{"formula": "Si2CGe", "sg": "I-42d", "case": "-1.5% biaxial strain in the (001) plane", "xc": "PBEsol", "average volume per atom [Å^3/atom]": 14.5}
{"formula": "BaSr3AsBiO", "sg": "I4mm", "xc": "HISS", "C33 [GPa]": 61.79, "C44 [GPa]": 25.95, "highest Γ-point phonon frequency of the simulation cell [1/cm]": 304.1, "mixing energy relative to Sr4AsBiO and Ba4AsBiO in the I4mm structure [meV atom⁻¹]": -11.97, "Poisson's ratio (Voigt–Reuss–Hill average)": 0.218, "isotropic aggregate V_P [km/s]": 3.853}
{"formula": "ordered MgSe0.4Te0.6", "sg": "R3m", "xc": "PBEsol", "average volume per atom [Å^3/atom]": 30.3}
{"formula": "SnGe2", "sg": "Imm2", "xc": "optB88-vdW", "near-Fermi-level density of states (DOS, window half-width ≈ 0.2 eV) [states/eV per atom]": 0.078}
{"formula": "Cd3TeS2", "sg": "C2", "xc": "HSE06", "remark": "doubtful; without LO-TO splitting", "highest phonon wavenumber at q = 0 (without LO–TO splitting) [1/cm]": 300}
{"formula": "Y2ZnIn3", "sg": "Cm", "xc": "PBEsol", "average volume per atom [Å^3/atom]": 23.1}
{"formula": "Zr6WPt", "sg": "I4/mmm", "case": "-0.8% uniaxial deformation along [110]", "xc": "r2SCAN", "calculated VBM–CBM gap [eV]": 0.00}
{"formula": "VGeP", "sg": "P4/nmm", "xc": "HISS", "C33 [GPa]": 462.9, "C44 [GPa]": 114.9, "Poisson's ratio (Voigt–Reuss–Hill average)": 0.191, "isotropic aggregate V_P [km/s]": 7.626, "S-wave velocity of the polycrystalline material [km/s]": 4.711, "Debye temperature from elastic constants [K]": 647.9}
{"formula": "Rb2KTeH", "sg": "P4/mmm", "case": "+2% uniaxial deformation along [100]", "xc": "r2SCAN+D3(BJ)-ATM", "calculated VBM–CBM gap [eV]": 2.86}
{"formula": "PtAg3", "sg": "Pm-3m", "xc": "EAM (force field)", "average volume per atom [Å^3/atom]": 15.9}
{"formula": "yttrium monochloride", "sg": "R-3m", "xc": "HSE06", "remark": "without LO-TO splitting", "highest phonon wavenumber at q = 0 (without LO–TO splitting) [1/cm]": 263}
{"formula": "germanium disulfide", "sg": "I-42d", "case": "ε_biax = +3% in the (001) plane", "xc": "r2SCAN", "average volume per atom [Å^3/atom]": 24.9, "experimental value": "unstrained GeS2 (I-42d): volume = 22.88 Å³/atom (diffraction)"}